formula & space group & case & measured & theory & remark & result \\
\hline
B1 NbC & - & under biaxial strain of +3% in the (001) plane & - & r2SCAN & - & DOS within ~0.2 eV of E$_{F}$ 0.377 states/eV per atom; average v$_{F}$ 8.049 10⁵ m/s; Drude plasma energy ħω_p averaged over directions 7.396 eV; intraband plasma frequency ω$_{p}$ (E ∥ ab) 7.298 eV; c-axis Drude plasma frequency 7.589 eV; orientationally averaged ρλ figure of merit 7.342 10⁻¹⁶ Ω m² \\
NaTlSe2 & R-3m & - & - & PBEsol & without LO-TO splitting & highest optical phonon frequency at Γ 162 cm⁻¹ \\
KLiTe & P4/nmm & uniaxially strained by +1% along [001] & - & PBEsol & - & lowest ω$_{opt}$(Γ) (< 0 if imaginary) 67.86 cm⁻¹; κ$_{l}$,avg (300 K) 2.274 W/m·K; κ$_{L}$ perpendicular to c at 300 K 2.721 W/m·K; phonon thermal conductivity along the c-axis at 300 K 1.380 W/m·K; Tr(κ$_{L}$)/3 at 300 K with zero isotopic mass variance 2.363 W/m·K \\
AlGa3P4 & P-43m & - & - & PBEsol & - & polycrystalline shear modulus in the Voigt-Reuss-Hill approximation 51.00 GPa; isotropic Young's modulus in the Voigt–Reuss–Hill (VRH) scheme 127.6 GPa; max. Γ phonon freq. (computed cell) 429.9 cm⁻¹; ΔE$_{mix}$ vs. F-43m GaP and F-43m AlP 3.146 meV per atom; ν$_{H}$ 0.251; empirically predicted hardness H$_{V}$ 7.701 GPa \\
Ti$_{2}$PtAl & P3m1 & using the Ti$_{2}$CuAl cell parameters & - & r2SCAN+SOC & doubtful & average v$_{F}$ 2.824 10⁵ m/s \\
PbTiO$_{3}$ & P4mm & under biaxial strain of +2.25% in the (001) plane & - & GW (G0W0@PBEsol) & - & calculated bandgap energy 3.37 eV \\
rocksalt CaS & Fm-3m & - & volume 23.03 Å³/atom (diffraction) & PBE & - & average volume per atom 23.3 Å3/atom \\
GeC & R-3m & +1.2% biaxial strain in the (0001) plane & - & PBE+D3(BJ) & - & energy difference ΔE with respect to the unstrained lattice 4.624 meV per atom; average of the two in-plane principal stresses (tension taken as positive) 4.874 GPa \\